Simulation summary

NY (P63/mmc, #194) (started as P63/mmc) was studied in GGA-PBE, where its VRH shear modulus G equals 52.03 GPa, its VRH-averaged elastic modulus E equals 137.7 GPa, its energy relative to the rock-salt phase equals 88.04 meV atom⁻¹ and its Voigt-Reuss-Hill Poisson ratio ν_VRH equals 0.323.

otavite (CCdO3) (R-3c, #167) (+0.75% biaxial strain in the (10-10) plane) was studied in GGA-PBE, where its electron band mass equals 0.56 mₑ.

Within rev-vdW-DF2, NbTe4W (P-6m2, #187) is found to have a volume of 26.2 Å³ per atom.

Within GGA-PBEsol, zinc-blende GaSb (F-43m, #216) (+1% biaxial strain in the (001) plane) is found to have a volume of 28.8 Å³ per atom.

Experiment gives O2Pr (Fm-3m) at ambient pressure a volume of 13.08 Å³/atom (diffraction). Within PET-OMat-S (machine-learned potential), fluorite O2Pr (at 12 GPa) is found to have a volume of 14.3 Å³ per atom.

GeNiPtSi (Pm, #6) (+3% biaxial strain in the (001) plane) was studied in GGA-PBE, where its longest Pt–neighbour distance in the first coordination sphere equals 3.060 Å and its lattice strain Δd/d_0 of the (001) planes equals -3.124 %.

Within PBEsol+D3(BJ), AgCCd2Cl (P4/mmm, #123) (+2.25% shear strain between [100] and [001]) is found to have an energy relative to the unstrained structure of 0.611 meV atom⁻¹ and a shear stress σ_s of 0.512 GPa.

HfZrO4 (Pmmn) (+0.8% biaxial strain in the (001) plane) was studied in GGA-PBE, where its cell parameter a equals 3.634 Å, its lattice parameter b equals 3.634 Å, its lattice parameter c equals 10.48 Å, its theoretical density equals 8.010 g/cm³, its mean NN distance equals 2.079 Å and its minimum first-shell distance around O equals 2.074 Å.